Calculated properties

compound & space group & case & measured & functional & remark & result \\
\hline
CO2 & C2/c & - & - & GLLB-SC & - & directionally averaged hole effective mass (harmonic mean) 2.044 m0 \\
In3GaO6 & R32 & +2.25% biaxial strain in the (10-10) plane & - & GGA-PBEsol & doubtful & directionally averaged hole effective mass (harmonic mean) 1.459 m0 \\
ZnSO4 & F-43m & - & - & r2SCAN+rVV10 & doubtful & directionally averaged hole effective mass (harmonic mean) 7.636 m0 \\
HgBe3S2Se2 & Pmm2 & - & - & GGA-PBEsol & doubtful & directionally averaged hole effective mass (harmonic mean) 0.635 m0 \\
AgGaSSe & No. 5 & ordered, space group C2 & - & GGA-PBE & - & directionally averaged hole effective mass (harmonic mean) 0.230 m0; ΔE relative to the I212121 configuration 2.496 meV atom⁻¹ \\
CaGaGeH & No. 156 & - & - & GGA-PBEsol & doubtful: the gap is so narrow that the bands may be inverted & directionally averaged hole effective mass (harmonic mean) 0.302 m0 \\
YSc$_{3}$InN$_{5}$ & No. 8 & (010)-plane biaxial strain: +2% & - & GGA-PBEsol & - & directionally averaged hole effective mass (harmonic mean) 0.555 m0; E$_{strained}$ − E$_{unstrained}$ 11.82 meV atom⁻¹; direction-averaged in-plane stress σ$_{ip}$ (positive for tension) 7.787 GPa \\
Ba$_{3}$Pb$_{3}$Ta$_{4}$S$_{16}$ & No. 12 & - & - & GGA-PBE & doubtful & directionally averaged hole effective mass (harmonic mean) 1.642 m0 \\
GeSi$_{2}$ & No. 8 & at a pressure of 6 GPa & - & AM05 & - & directionally averaged hole effective mass (harmonic mean) 0.211 m0 \\
cadmium metastannate & No. 12 & (001)-plane biaxial strain: -1% & - & GGA-PBE & doubtful & directionally averaged hole effective mass (harmonic mean) 2.093 m0 \\
ordered Ge$_{0.25}$Si$_{0.75}$O$_{2}$ & No. 12 & (100)-plane biaxial strain: +1% & - & GGA-PBEsol & - & directionally averaged hole effective mass (harmonic mean) 1.253 m0; E$_{strained}$ − E$_{unstrained}$ 2.557 meV atom⁻¹; direction-averaged in-plane stress σ$_{ip}$ (positive for tension) 5.298 GPa \\
ordered AlSb$_{0.25}$As$_{0.75}$ & No. 38 & - & - & GGA-PBEsol & - & directionally averaged hole effective mass (harmonic mean) 0.221 m0 \\
sphalerite-type cadmium(II) telluride & - & - & hole mass = 0.72 mₑ (of the heavy hole) & DFT-LDA & - & directionally averaged hole effective mass (harmonic mean) 0.137 m0 \\
ordered Sc$_{0.375}$Ga$_{0.25}$Al$_{0.375}$N & No. 156 & - & - & GGA-PBE & - & directionally averaged hole effective mass (harmonic mean) 0.645 m0 \\
AgPbLaTeO$_{6}$ & No. 216 & - & - & r²SCAN & doubtful & directionally averaged hole effective mass (harmonic mean) 0.736 m0 \\
YSc$_{2}$InN$_{4}$ & No. 139 & - & - & revPBE & doubtful & directionally averaged hole effective mass (harmonic mean) 0.426 m0 \\